First-principles data

We ran r2SCAN on tetragonal HfZrAg2Cu2Al2 (No. 115) and found that its basal-plane resistivity due to electron-phonon scattering at 300 K is 22.84 μΩ·cm, its phonon resistivity ρ_ph parallel to c at T = 300 K is 23.73 μΩ·cm, its electron-phonon mass enhancement parameter λ is 0.477 and its electronic MFP λ_e (T = 300 K) is 5.821 nm. When tetragonal Hf4ZnGa intermetallic (No. 97) is calculated with r2SCAN, the basal-plane resistivity due to electron-phonon scattering at 300 K is 101.6 μΩ·cm, the phonon resistivity ρ_ph parallel to c at T = 300 K is 35.50 μΩ·cm, the electron-phonon mass enhancement parameter λ is 0.609 and the electronic MFP λ_e (T = 300 K) is 2.517 nm. Experimentally, PdCoO2 (R-3m) has a resistivity of 3.05 μΩ cm (in the basal plane, 295 K, ion-beam-patterned bars) and a resistivity of 1070 μΩ cm (single crystal, along c, 300 K). When delafossite PdCoO2 (R-3m) is calculated with r2SCAN, the basal-plane resistivity due to electron-phonon scattering at 300 K is 3.230 μΩ·cm, the phonon resistivity ρ_ph parallel to c at T = 300 K is 956.1 μΩ·cm, the electron-phonon mass enhancement parameter λ is 0.061 and the electronic MFP λ_e (T = 300 K) is 49.31 nm. When trigonal hafnium titanium carbide HfTi5C6 (No. 164) is calculated with r2SCAN, the basal-plane resistivity due to electron-phonon scattering at 300 K is 13.43 μΩ·cm, the phonon resistivity ρ_ph parallel to c at T = 300 K is 14.27 μΩ·cm, the electron-phonon mass enhancement parameter λ is 0.215 and the electronic MFP λ_e (T = 300 K) is 20.08 nm.